MnGdSi [P4/nmm, no. 129] by DFT (r2SCAN) → density of states within about 0.2 eV of the Fermi energy 0.602 states/eV per atom, spin polarization near EF -28.68 %, largest atomic spin magnetic moment 6.930 μ_B
NiCo2W [P4/mmm, no. 123], uniaxially strained by -1.2% along [001] by r2SCAN+rVV10 (remark: doubtful: the average over energy may be far from the value at the Fermi level itself, and can even change the other way) → density of states within about 0.2 eV of the Fermi energy 0.510 states/eV per atom
Ir6Y2B [Fm-3m, no. 225] by hybrid DFT (HSE06) → density of states within about 0.2 eV of the Fermi energy 0.336 states/eV per atom
FeGe2 [I4/mcm], +0.75% uniaxial strain along [001] by r2SCAN-L → density of states within about 0.2 eV of the Fermi energy 0.431 states/eV per atom, spin polarization near EF 0.00 %, largest atomic spin magnetic moment 1.525 μ_B; vs experimental value: unstrained FeGe2 (tetragonal Al2Cu type, I4/mcm): ordered moment 1.2 μB (for Fe)
NiPt2Fe [P4/mmm, no. 123], biaxially strained by -0.75% in the (001) plane by DFT (PBEsol) → density of states within about 0.2 eV of the Fermi energy 0.905 states/eV per atom, mean Fermi speed 3.216 10⁵ m/s, spin polarization near EF -54.05 %, largest atomic spin magnetic moment 3.153 μ_B, total energy per atom referenced to zero strain 1.697 meV/atom, mean biaxial stress (tension positive) -2.676 GPa
LuZrSi2 [Amm2], on the lattice of YLuSi2 by DFT (r2SCAN) → density of states within about 0.2 eV of the Fermi energy 0.451 states/eV per atom, mean Fermi speed 3.975 10⁵ m/s, G_VRH 57.75 GPa, E_Hill 137.9 GPa, νH 0.194, polycrystalline longitudinal sound velocity 4.862 km s⁻¹
ZrTaSnS6 [Cm] by TM → density of states within about 0.2 eV of the Fermi energy 0.259 states/eV per atom
Al3AsSb2 [Cm, no. 8], using the Ga3AsSb2 cell parameters by DFT (r2SCAN) → density of states within about 0.2 eV of the Fermi energy 0.356 states/eV per atom
Zn2CoMn [P4/mmm, no. 123] by hybrid DFT (HSE06) → density of states within about 0.2 eV of the Fermi energy 0.255 states/eV per atom, spin polarization near EF -7.28 %, largest atomic spin magnetic moment 4.102 μ_B
WYP3 [Cmcm, no. 63] by DFT (r2SCAN) → density of states within about 0.2 eV of the Fermi energy 0.233 states/eV per atom
ZrSnS2Se2, 2D sheet, using the SnGeS2Se2 cell parameters by DFT (PBEsol) → density of states within about 0.2 eV of the Fermi energy 0.151 states/eV per atom
TaW7 [Immm] by DFT (r2SCAN) → density of states within about 0.2 eV of the Fermi energy 0.340 states/eV per atom
Al3Fe5 [Cmmm, no. 65], uniaxial ε_[001] = +1.5%, ε⊥ = 0 by hybrid DFT (HSE06) (remark: doubtful: the cells may be in different spin or electronic states, so their differences needn't come from the stated change) → density of states within about 0.2 eV of the Fermi energy 0.278 states/eV per atom, spin polarization near EF -15.33 %, largest atomic spin magnetic moment 2.939 μ_B
AuPtMo [Cmmm, no. 65], using the MoPdPt cell parameters by BEEF-vdW → density of states within about 0.2 eV of the Fermi energy 0.704 states/eV per atom
Fe4EuCaSi4 [Cmmm, no. 65], -3% biaxial strain in (010), no Poisson relaxation by PBEsol+SOC (remark: doubtful: the average over energy may be far from the value at the Fermi level itself, and can even change the other way) → density of states within about 0.2 eV of the Fermi energy 1.284 states/eV per atom
Cu5Al4 [I4/mmm] by SG4 → density of states within about 0.2 eV of the Fermi energy 0.331 states/eV per atom
Pd3MnZr4 [P4/mmm, no. 123] by r2SCAN+rVV10 → density of states within about 0.2 eV of the Fermi energy 0.867 states/eV per atom
PbIn2 [Fm-3m, no. 225] by DFT (r2SCAN) (remark: doubtful) → density of states within about 0.2 eV of the Fermi energy 0.264 states/eV per atom
ScPtCuSn [F-43m], on the lattice of ScPtCuGa by hybrid DFT (HSE06) → density of states within about 0.2 eV of the Fermi energy 0.191 states/eV per atom, mean Fermi speed 5.449 10⁵ m/s
Cd5Ag [P4/mmm, no. 123] by OFR2 (remark: doubtful) → density of states within about 0.2 eV of the Fermi energy 0.384 states/eV per atom
Ta3Si4Ge2 [C2, no. 5], using the V3Si4Ge2 cell parameters by SCAN+rVV10 → density of states within about 0.2 eV of the Fermi energy 0.334 states/eV per atom
MoTa7 [P4/mmm, no. 123] by DFT (r2SCAN) → density of states within about 0.2 eV of the Fermi energy 1.178 states/eV per atom
Ga6NiCa [P4/mmm, no. 123] by hybrid DFT (HSE06) → density of states within about 0.2 eV of the Fermi energy 0.254 states/eV per atom, G_VRH 35.43 GPa, E_Hill 91.72 GPa, elastic stiffness c11 133.5 GPa, elastic stiffness c12 27.63 GPa, elastic stiffness c13 53.14 GPa
ordered Ta0.5Nb0.5RuCu2 [Pmm2, no. 25], uniaxially strained by -2% along [001] by DFT (PBEsol) → density of states within about 0.2 eV of the Fermi energy 0.656 states/eV per atom, total energy per atom referenced to zero strain 2.133 meV/atom, longitudinal stress in uniaxial tension (+) or compression (−) -2.594 GPa
Ta5Cr2 [R-3m], +1.5% biaxial strain in the (0001) plane by DFT-LDA → density of states within about 0.2 eV of the Fermi energy 1.073 states/eV per atom
CoCuAl2 [I4/mmm] by WC → density of states within about 0.2 eV of the Fermi energy 0.492 states/eV per atom
Au3Hf5 [P4/mmm, no. 123], applied [110]–[001] shear of +3% by DFT (PBEsol) → density of states within about 0.2 eV of the Fermi energy 0.706 states/eV per atom, total energy per atom referenced to zero strain 3.695 meV/atom, shear stress τ 2.175 GPa
MoN [P63/mmc, no. 194], applied [0001]–[11-20] shear of +4.5% by HSE12 → density of states within about 0.2 eV of the Fermi energy 0.252 states/eV per atom, total energy per atom referenced to zero strain 17.41 meV/atom, shear stress τ 12.51 GPa
Ir5TaV4 [P4/mmm, no. 123], using the V4CrIr5 cell parameters by DFT (r2SCAN) → density of states within about 0.2 eV of the Fermi energy 0.950 states/eV per atom
TiZr3S [Pm-3m, no. 221] by SCAN → density of states within about 0.2 eV of the Fermi energy 0.838 states/eV per atom
ReVSe4 [Cm, no. 8], 4 GPa by rVV10 → density of states within about 0.2 eV of the Fermi energy 0.395 states/eV per atom
TaHf2S2Se4 [Cm] by r2SCAN+D3(BJ) → density of states within about 0.2 eV of the Fermi energy 0.402 states/eV per atom, G_VRH 27.30 GPa, E_Hill 66.20 GPa, νH 0.213